- C8O4S2 in Pnnm: r2SCAN+D4 E_f -0.13 eV/atom
- Mg2CdZnTe4 in Cm: GLLB-SC electron band mass 0.17 m0
- 2H-tungsten diselenide in P63/mmc, under +3.38% shear between [11-20] and [1-100]: TASK (remark: doubtful) electron band mass 0.55 m0
- NiNb2O6 (nickel niobate) in Cmmm: PBEsol+DMFT (remark: not the ground state) largest persistent d-electron local moment in the paramagnet 1.853 Bohr magnetons, largest instantaneous d-shell moment m_inst 1.897 Bohr magnetons
- VSn2Se6 in C2/m: PBEsol+SOC magnetic moment per atom 0.13 Bohr magnetons per atom
- CaSe2O5 (calcium diselenite) in C2/c: MACE-MPA-0+D3(BJ) (machine-learned potential) E_f -1.69 eV/atom
- Fe3Ge in Pm-3m, (001) biaxial strain, ε = +2%: TPSS average DOS within approximately ±0.2 eV of the Fermi level 0.761 states/eV per atom, mean Fermi speed 2.827 10⁵ m/s, spin polarisation in the vicinity of the Fermi level -20.33 %, maximum site-projected spin moment 2.348 Bohr magnetons [experimental value: unstrained Fe3Ge (Pm-3m): ordered moment = 2.2 μB (for Fe, magnetization and Mossbauer spectroscopy)]
- VIrRhCo in Pmmm, external pressure of 4 GPa: LDA calculated band-gap energy 0.00 eV
- ordered MgSe0.125Te0.875 in Pmm2: PBEsol (remark: without LO-TO splitting) highest Γ-point phonon frequency 288 cm^-1
- Mn2PtIn in F-43m, lattice parameters set to Mn2CoIn values: PBEsol (remark: doubtful) average DOS within approximately ±0.2 eV of the Fermi level 0.631 states/eV per atom
- Zn4Sn3SiP8 in C2: PET-MAD-S 1.6 (machine-learned potential) volume 21.7 Å³/atom
- GaBNSb in Cmm2: rVV10 average DOS within approximately ±0.2 eV of the Fermi level 0.253 states/eV per atom, mean Fermi speed 6.127 10⁵ m/s
- rhombohedral double perovskite Ba2BiTaO6: HSE12 (remark: doubtful: the cell's symmetry or starting geometry may have kept it from a lower structure) calculated band-gap energy 3.93 eV [experimental value: Ba2BiTaO6 (R-3): band gap = 3.2 eV (film, 40 nm, optical absorption)]
- MnNi2 in Cmcm: PBEsol (remark: not the ground state) crystallographic density Dx 9.134 g cm⁻³, mean nearest-neighbour distance 2.435 Å, lattice constant a 2.435 Å, b-axis length 12.82 Å, c-axis lattice parameter 4.015 Å, mean distance between the nickel site and the 12 closest atoms 2.454 Å
- Ba2RuZnO6 in Fm-3m: PBEsol (remark: not the ground state) E_f -1.93 eV/atom
- BaSrHgSn in F-43m: LDA bulk modulus B 37 GPa